Simulation summary

DFT-PBEsol gives FeSi-type OsSi [No. 198] a theoretical smallest direct band-gap energy E_g,dir of 0.56 eV. In the lab, it shows a band gap of 0.34 eV (cubic FeSi type, 300 K).

PBE+D3 predicts that calcite-type MgCO3 (remark: of the electrons alone, at long wavelengths) has an index of refraction of 1.67 and a birefringence Δn of 0.194. When it is measured, the refractive index is 1.65 (magnesite, orientation-averaged, visible, relative to air) and the size of the birefringence is 0.191 (magnesite, at 589 nm).

r²SCAN+D3 predicts that monoclinic W18O49 [No. 10] has a unit-cell edge length a of 14.029 Å, a lattice parameter b of 3.781 Å, a c lattice constant of 17.694 Å and a lattice parameter β of 110.65 degrees. As measured, W18O49 (P2/m) has a = 18.329, b = 3.784, c = 14.037 Å (polycrystal, powder X-ray diffraction, on the paper's own axes).

OFR2 gives UN [Fm-3m] a total magnetic moment per atom of 0.61 μ_B/atom.

OFR2 predicts that hexagonal Nb4AlC3 [No. 194] has a volume of 12.9 Å³/atom.

LAK gives BiCuOSe [P4/nmm] a bulk modulus B of 71 GPa. In experiments on it, the bulk modulus is 83 GPa (powder, synchrotron XRD in diamond anvil cell).

B3LYP predicts that tetragonal BiOBr [P4/nmm] (remark: it relaxed far from the starting structure) has a theoretical smallest direct band-gap energy E_g,dir of 4.03 eV. Experimentally, BiOBr (P4/nmm) has a smallest direct gap of 3.0 eV (293 K, optical absorption).

DFT-PBEsol gives monoclinic KPb2Cl5 [No. 14] (remark: it relaxed far from the starting structure) a G (polycrystalline average) of 11.7 GPa, a tensile modulus (isotropic) of 30.6 GPa, an isotropic Poisson ratio ν of 0.303, a C11 of 44.3 GPa, a C12 of 20.6 GPa and a C13 of 20.7 GPa. Experimentally, it has a shear modulus of 11.1 GPa (G55, approximate) and a Young's modulus of 24.9 GPa (E2, approximate).

LAK predicts that hemimorphite (Zn4Si2O7(OH)2·H2O) has a unit-cell edge length a of 8.429 Å, a lattice parameter b of 10.797 Å and a c lattice constant of 5.134 Å. When it is measured, a = 8.37, b = 10.722, c = 5.118 Å (orthorhombic hemimorphite, single crystal, single-crystal X-ray diffraction, on the paper's own axes).

DFT-HSE06 predicts that weissbergite (TlSbS2) [P-1] (on the r2SCAN+rVV10 structure) has a theoretical energy band gap of 1.87 eV. In the lab, TlSbS2 (P-1) shows a band gap of 1.54 eV (300 K, indirect, electroabsorption).

revTPSS predicts that filled skutterudite CeFe4P12 has a C33 of 379 GPa, a C44 of 133 GPa and a C66 of 133 GPa.

LAK predicts that orthorhombic PbCl2 has a theoretical smallest direct band-gap energy E_g,dir of 4.59 eV. In experiments on PbCl2 (Pnma), the band gap is 4.86 eV (orthorhombic, 5 K, from n=1 and n=2 excitons, assumed hydrogenic, exciton series).

DFT-PBE gives K2NiF4-type Ba2ZrS4 a volume of 28.2 Å³/atom.

r²SCANh gives GdMnO3 [Pnma] a formation energy of -2.98 eV per atom.

RPBE predicts that orthorhombic ZnSb has a C33 of 75.8 GPa, a C44 of 18.4 GPa and a C66 of 27.5 GPa.

vdW-DF3-opt2 gives crednerite CuMnO2 a theoretical smallest direct band-gap energy E_g,dir of 0.73 eV.

RPBE gives triclinic Rb2In2(Te4O10)(TeO3)2 [No. 2] a volume of 20.1 Å³/atom. In experiments on it, the volume is 17.27 Å³/atom (298 K, diffraction).

BLYP predicts that eulytine-type Bi4Ge3O12 (remark: of the electrons alone, at long wavelengths) has an index of refraction of 2.10 and a birefringence Δn of 0.000. In the lab, it shows a refractive index of 2.15 (quoted scintillator value).

r²SCAN+rVV10 gives tetragonal PdS a unit-cell edge length a of 6.447 Å and a c lattice constant of 6.613 Å. In the lab, it shows a = 6.429, c = 6.611 Å (diffraction).

rVV10 predicts that orthorhombic SmScO3 [No. 62] has a volume of 13.1 Å³/atom. In experiments on SmScO3 (Pnma), the volume is 12.70 Å³/atom (diffraction).

DFT (LDA) gives half-Heusler MnNiSb [No. 216] a total magnetic moment per atom of 1.33 μ_B/atom. Experimentally, it has a saturation moment per atom of 1.3 μB (C1b).

DFT-r2SCAN gives ZrNiSn half-Heusler a C44 of 73.1 GPa and a C66 of 73.1 GPa.

B3LYP gives A15 V3Ge a unit-cell edge length a of 4.791 Å. As measured, V3Ge (Pm-3n) has a = 4.769 Å (beta-W type (A15), X-ray diffraction).

RPBE gives defect chalcopyrite CdIn2Te4 a volume of 39.8 Å³/atom. Measurements on it find a volume of 34.10 Å³/atom (diffraction).